First-principles data

DFT (r2SCAN) run on NiPCl7 (P63) finished: site magnetic moment (max.) = 1.60 μ_B, magnetic polarization J = 0.10 T, energy of the lowest non-ferromagnetic order relative to the ferromagnetic state = 0.0 meV per magnetic atom
RPBE run on ordered K0.5Li0.5ClO4 (P-3), compare: mixture finished: V_RPBE = 16.71 Å³/atom, formation energy computed using the RPBE functional = -0.452 eV atom⁻¹
r2SCAN+D4 run on HgTe (P63/mmc) finished: volume = 28.1 Å³/atom; vs lab value: HgTe (F-43m): volume = 33.85 Å³/atom (diffraction)
r2SCAN+U+rVV10 run on GaFeSrO4 (P2/m) finished: density ρ = 5.14 g/cm^3, signed distance to the hull of all other phases (positive above) = 142 meV atom⁻¹
DFT (PBE) run on Os2W2Ti2Si3 (Ima2) finished: volume = 14.7 Å³/atom
DFT (r2SCAN) run on lutetium orthotantalate (LuTaO4) (P21) finished: density ρ = 10.00 g/cm^3, signed distance to the hull of all other phases (positive above) = 63 meV atom⁻¹, E_coh per atom = 7.36 eV atom⁻¹; vs lab value: LuTaO4 (phase not stated): density = 9.75 g/cm³
DFT (r2SCAN) run on ordered Hg0.5Cd0.5O (Cm) finished: volume = 15.9 Å³/atom; vs lab value: Hg0.5Cd0.5O (C2/m): volume = 15.04 Å³/atom (diffraction)
HSEsol run on Zn3K2Te4 (C222) finished: calculated direct gap E_g^dir = 2.25 eV, density ρ = 4.77 g/cm^3, signed distance to the hull of all other phases (positive above) = 42 meV atom⁻¹
DFT (r2SCAN) run on SnCd8Cs3 (I-4m2) finished: density ρ = 5.71 g/cm^3, signed distance to the hull of all other phases (positive above) = 54 meV atom⁻¹, E_coh per atom = 1.26 eV atom⁻¹, density of states at the Fermi level = 0.72 per eV per atom
hybrid DFT (HSE06) run on Cs2(ClO4)2·H2O (P1) finished: calculated direct gap E_g^dir = 7.62 eV
hybrid DFT (HSE06) run on MnBiS2Br (C2/m) finished: band gap narrowing due to parallel spin alignment (HSE06) = 0.38 eV, HSE06 band gap in the ferromagnetic state = 2.10 eV
DFT (r2SCAN) run on Mg5SrN4 (R3m) finished: calculated direct gap E_g^dir = 1.55 eV